Simulation summary

Crystal; Space group; Case; Theory; Remark; Result; measured
Ag2Sc2SeSTe2; P1; on the lattice of Ag2In2SeSTe2; DFT-PBEsol; -; lowest optical phonon at the zone centre (negative if imaginary) 25.81 cm⁻¹; -
Ti5Pt3; Im-3m, #229; -; DFT (LDA); -; density of states within about 0.2 eV of the Fermi level 0.888 states/eV per atom; -
Li4ZnN2; R-3m, #166; -; DFT-PBEsol; -; volume 10 Å³ per atom; -
Au5Sn; R32; -; DFT (LDA); -; volume 18 Å³ per atom; volume = 17.88 Å³/atom (diffraction)
Ag2CdSiS4; I-42m; -; r2SCAN+D3(BJ)-ATM+SOC; -; volume 22 Å³ per atom; -
Ti2Nb2SeS; Imma, #74; -; BEEF-vdW; -; density of states within about 0.4 eV of the Fermi level 0.668 states/eV per atom; -
ZrScFePd; I4/mmm, #139; -; PET-OMat-S (machine-learned potential); -; volume 17 Å³ per atom; -
Cd6MgTe7; R3m, #160; -; DFT-r2SCAN; -; "lowest optical phonon at the zone centre (negative if imaginary) 16.60 cm⁻¹; mean lattice thermal conductivity at 300 K 4.497 W/(m K); lattice thermal conductivity across the c axis at 300 K 4.741 W/(m K); lattice thermal conductivity along the c axis at 300 K 4.009 W/(m K); mean lattice thermal conductivity at 300 K with a single isotope of each element 4.572 W/(m K)"; -
Ca2BiBr; R-3m, #166; ε_[0001] = +2%, uniaxial; PET-OMat-S (machine-learned potential); -; lowest optical phonon at the zone centre (negative if imaginary) 10.89 cm⁻¹; -
NaLiBe2As2; P-3m1, #164; -; MACE-MPA-0 (machine-learned potential); -; formation energy -0.4 eV per atom; -
open-framework silicon (Si24); Cmcm, #63; ε_[010] = +1.6%, uniaxial; spline MEAM (force field); -; "energy relative to the unstrained cell 1.486 meV/atom; uniaxial stress, positive in tension 1.177 GPa"; -
Pb5SSe2Te2; R3m, #160; -; DFT-PBEsol; without LO-TO splitting; highest zone-center phonon frequency 193 cm⁻¹; -
MgCd3Te4; P3m1; -; MACE-MPA-0 (machine-learned potential); -; lowest optical phonon at the zone centre (negative if imaginary) 23.63 cm⁻¹; -
NaInP2Se3S3; P1, #1; same cell size and shape as NaAlP2Se3S3; rVV10; -; calculated smallest direct gap 1.510 eV; -
Al2In2AsSb3; C2, #5; -; DFT-HSE06; -; mean electron effective mass 0.07 electron masses; -
CaAl2Te4; P4/nbm, #125; +0.5% isotropic strain within the (001) plane; ωB97X; -; calculated band gap 6.1 eV; -
pyrite-type zinc peroxide; -; +1% isotropic strain within the (001) plane; DFT-HSE06; without LO-TO splitting; highest zone-center phonon frequency 966 cm⁻¹; -
YInF4; C2/c, #15; -; DFT-PBEsol; -; "lowest optical phonon at the zone centre (negative if imaginary) 38.28 cm⁻¹; mean electronic relative permittivity 2.939; long-wavelength refractive index (mean over directions) 1.714"; -
CaPd2PSi; I4mm, #107; -; DFT-PBEsol; without LO-TO splitting; highest zone-center phonon frequency 434 cm⁻¹; -
InGaB2As3Sb; Cm, #8; -; MACE-MPA-0 (machine-learned potential); -; volume 21 Å³ per atom; -
Ti2SSeTe2; P3m1, #156; -3.6% isotropic strain within the (0001) plane; r2SCAN+rVV10; -; "density of states within about 0.2 eV of the Fermi level 0.430 states/eV per atom; energy relative to the unstrained cell 24.78 meV/atom; mean in-plane stress, positive in tension -4.723 GPa"; -
Ca2TaN3; C2/c, #15; -; r2SCAN+SOC; -; formation energy -1.5 eV per atom; -
AlPSe3; C2/m, #12; -; r2SCAN+D3(BJ); -; "lattice constant a 17.03 Å; lattice constant b 3.457 Å; lattice constant c 10.04 Å; density 3.822 g/cm³; mean distance to the nearest neighbour 2.360 Å; β of the conventional cell 119.9 °"; -
CrCu3; Fm-3m, #225; -; AM05; "not the ground state; without LO-TO splitting"; highest zone-center phonon frequency 261 cm⁻¹; -
Sc2GaSi2; P4/mbm, #127; -; r2SCAN+SOC; -; density of states within about 0.2 eV of the Fermi level 0.314 states/eV per atom; -
Zn2GeSiP4; I-42m, #121; -; DFT-HSE06; -; volume 20 Å³ per atom; -
BaCuAl2; R-3m, #166; -; DFT-PBEsol; without LO-TO splitting; highest zone-center phonon frequency 318 cm⁻¹; -
MgZn4SeTe4; Imm2, #44; +2.4% axial strain along [001] at fixed cross-section; M06-SX; -; calculated band gap 2.2 eV; -
Pd; Fm-3m; -0.8% uniaxial strain along [111]; BLYP; -; volume 16 Å³ per atom; unstrained Pd (Fm-3m): volume = 14.71 Å³/atom (diffraction)
Cs2KAt3; P-3m1, #164; same cell size and shape as Rb2KAt3; WC; -; calculated smallest direct gap 3.101 eV; -
LiNi2P2; I4/mmm, #139; +4.5% biaxial (001) strain at constant perpendicular cell length; DFT-r2SCAN; -; lowest optical phonon at the zone centre (negative if imaginary) 126.3 cm⁻¹; -
RbRhSe2; R-3m, #166; -; DFT-HSE06; -; calculated band gap 1.8 eV; -